First-principles data

When Bi2ScAlO6 in R3m (2 + 2 superlattice) is calculated with MACE-MPA-0+D3(BJ) (machine-learned potential), the formation energy is -2.43 eV/atom.
When GaAlNAs in P3m1, trigonal is calculated with PET-OMat-S (machine-learned potential), the formation energy is -0.26 eV/atom.
When SrCaH4 in P4/nmm, tetragonal (superlattice period 2 + 2) is calculated with PBEsol, the density is 2.515 g/cm³, the mean distance to the nearest neighbour is 2.403 Å, the lattice constant a is 3.940 Å, the lattice constant c is 11.21 Å, the mean distance from Ca to its 8 nearest neighbours is 2.373 Å and the mean distance from Sr to its 8 nearest neighbours is 2.463 Å.
We ran r²SCAN on Ta2MoWN4 in P-6m2, hexagonal (superlattice period 1 + 1) and found that its volume is 10.5 Å³/atom.
We ran r2SCAN+D3(BJ) on HfZrNb2Se8 in P2/m and found that its mean distance from Nb to its 6 nearest neighbours is 2.616 Å.
We ran r2SCAN+D3(BJ) on elemental silver (Ag) in Fm-3m, cubic (remark: doubtful) and found that its density of states within about 0.4 eV of the Fermi level is 0.249 states/eV per atom.
When a free-standing 2D crystal of tungsten diselenide (WSe2) (2L, θ = 180°, Se atop W) is calculated with HSE06@PBE, the electron affinity is 3.35 eV.
We ran rev-vdW-DF2 on a free-standing 2D crystal of NbNI (bilayer, one layer rotated by 180°, I directly above I) and found that its work function is 3.79 eV.
We ran MACE-MPA-0 (machine-learned potential) on CsKNa2Au4 in Pmmm, orthorhombic (superlattice period 1 + 1) and found that its volume is 29.1 Å³/atom.
When a free-standing 2D crystal of tin ditelluride (SnTe2) (bilayer, one layer rotated by 180°, Te directly above Te) is calculated with PBE+D3(BJ), the work function is 4.99 eV.
We ran PBEsol on PdCoGeSi in Pm and found that its volume is 13.6 Å³/atom.
When WMoSe2S2 in P3m1, trigonal (superlattice period 4 + 4) is calculated with HSE06@PBE, the calculated band gap is 1.16 eV. In the lab, WMoSe2S2 (alloy, P63/mmc) shows an optical gap of 1.74 eV (nanostructure, UV-Vis absorbance).
When CsLaHfZrO6 in Cm, monoclinic (superlattice period 1 + 1) is calculated with MACE-MPA-0+D3(BJ) (machine-learned potential), the volume is 14.6 Å³/atom.
We ran PBEsol on Sc4AlGaN6 in P4/mmm, tetragonal (superlattice period 1 + 1) and found that its formation energy is -1.57 eV/atom.
We ran r²SCAN on In2MnAlO6 in P-3m1, trigonal (superlattice period 2 + 2) and found that its density of states within about 0.4 eV of the Fermi level is 0.063 states/eV per atom, its spin polarisation near the Fermi level is 88.44 % and its largest spin moment on one atom is 3.712 μB.
When FeNiSeTe in P-6m2 (2 + 2 superlattice) is calculated with PET-OMat-S (machine-learned potential), the volume is 17.6 Å³/atom.
We ran revPBE on HfTaNbC3 in P3m1, trigonal (remark: doubtful: it includes the strain energy of another functional's geometry) and found that its formation energy is -0.76 eV/atom.
We ran PET-OMat-S (machine-learned potential) on CsRbSnCl6 in F-43m (1 + 1 superlattice) and found that its formation energy is -1.70 eV/atom.
When WMoN2 in P63/mmc, hexagonal is calculated with PBEsol, the formation energy is -0.56 eV/atom.
When Zn2SSe in P3m1, trigonal is calculated with r²SCAN, the mean electron effective mass is 0.17 m_e.
We ran PBEsol on Mn6AgZnN2 in P4/mmm and found that its formation energy is -0.23 eV/atom.
We ran PBEsol on SiC3 in P-4m2, tetragonal and found that its volume is 8.1 Å³/atom.
When a sheet of Bi2Te3 (two layers, parallel, Te over a deeper Te) is calculated with rev-vdW-DF2, the ionization energy is 5.19 eV.
We ran PET-MAD-S 1.6 (machine-learned potential) on HfZrCN in P-6m2, hexagonal (superlattice period 2 + 2) and found that its shear modulus (Hill average) is 141.9 GPa, its Young's modulus (Hill average) is 348.4 GPa, its elastic constant C11 is 431.2 GPa, its elastic constant C12 is 114.3 GPa, its elastic constant C13 is 85.45 GPa and its elastic constant C33 is 486.9 GPa.